DFT results

formula & symmetry & case & measured & functional & remark & result \\
\hline
HfRu2Ge & Fm-3m & (110) surface, 4.4 Å film & - & HSE12s & - & work function 4.11 eV \\
Ga5AlN2P4 & Cm & neutral P-on-Ga antisite (site 1 of 5), 36-atom cell, from the pure elements & - & LDA & doubtful: it includes the strain energy of another functional's geometry & defect formation energy 2.27 eV \\
InSiTe$_3$ & - & neutral vacancy on the In sublattice in a sheet, periodic cell with 30 atoms & - & PBEsol & doubtful & net spin moment of the cell 0.448 μB; largest spin moment on one atom 0.018 μB \\
GaInS$_2$ (010) & P2$_1$/m, no. 11 & 7.3 Å thick & - & vdW-DF3-opt1 & - & ionization energy 5.43 eV \\
Pb$_2$OF$_2$ & P4$_2$/nmc, no. 137 & - & a = 8.155, c = 5.722 Å (diffraction), density 8.16 g/cm³ (single crystal, measured density) & HSE06 & - & lattice constant a 8.294 Å; lattice constant c 5.772 Å; density 7.836 g/cm³; mean distance to the nearest neighbour 2.347 Å; shortest distance between two atoms 2.224 Å \\
Ni$_4$RhHf & F$\bar{4}$3m, no. 216 & Rh-site Mn, substitution level 1/4 & - & PBEsol & - & density of states within about 0.4 eV of the Fermi level 1.140 states/eV per atom; spin polarisation near the Fermi level -18.81 %; net spin moment of the cell 8.235 μB; largest spin moment on one atom 3.756 μB \\
Zn$_4$Ag (110) & I4/m, no. 87 & 13.0 Å thick & - & PBEsol & - & surface energy 1.14 J/m2 \\
Au$_6$La (100) & C2/c, no. 15 & 7.7 Å thick & - & r2SCAN+SOC & doubtful & density of states within about 0.2 eV of the Fermi level 0.275 states/eV per atom \\
PuK$_2$Cl$_6$ (110) & C2/m, no. 12 & 17.6 Å thick & - & PBEsol & - & electron affinity 5.50 eV \\
SnSSe (110) & F$\bar{4}$3m, no. 216 & 9.4 Å thick & - & PBEsol & - & theoretical smallest direct gap 0.358 eV \\
RhLaPF (100) & P4/nmm, no. 129 & 5.8 Å thick & - & PBEsol & - & work function 3.70 eV \\
Ti$_4$CSb$_2$ & - & (001) thin film, approximately 14 Å thick, indexed in the ordered unit cell, with V on the outermost Ti sites & - & HSE06 & - & theoretical band gap 0.00 eV \\
Ni$_2$PtFe$_3$ & Pmma, no. 51 & - & - & HSE06 & - & net moment 1.84 μB/atom \\
CaMgGe & Pnma & (100) surface, 7.4 Å film & - & HSE06 & - & ionization energy 2.14 eV \\
Sc7NiI12 & R-3 & neutral I interstitial, 40-atom cell & - & r2SCAN & - & net spin moment of the cell 1 μB; largest spin moment on one atom 0.447 μB \\
HfSb$_2$ & P4/nmm, no. 129 & neutral vacancy on the Sb sublattice (5-fold site), 24-atom simulation cell, Sb-rich chemical potentials & - & PBEsol & - & defect formation energy 2.77 eV \\
Ti10Sn7 & P-31m & V substituting for Ti (14-fold site), 1 in 20 & - & r2SCAN & - & density of states within about 0.4 eV of the Fermi level 0.793 states/eV per atom \\
Al$_2$GaIn$_3$As$_5$P & Cm, no. 8 & - & - & evGW0@r2SCAN & - & theoretical band gap 1.56 eV \\
Ag$_9$Au$_2$Pt$_{16}$ & Imm2, no. 44 & near pair & - & HISS & doubtful: it includes the strain energy of another functional's geometry & interaction energy of the pair (negative for attraction) 0.039 eV \\
SnZn$_5$Sc$_6$ (010) & Cmmm, no. 65 & 14.2 Å thick & - & HSEsol & - & theoretical band gap 0.00 eV \\
InY$_3$O & P6$_3$/mmc, no. 194 & - & - & LDA & - & density of states within about 0.4 eV of the Fermi level 0.838 states/eV per atom \\
TaBaO$_3$ & Pm$\bar{3}$m, no. 221 & - & - & HSE06 & - & bulk modulus 198 GPa \\
Co$_5$Ge$_3$ & P6$_3$/mcm, no. 193 & - & - & PBEsol & - & energy of formation -0.13 eV/atom \\
TlHfS2Cl & P21/m & - & - & HSE06 & - & energy of formation -1.48 eV/atom \\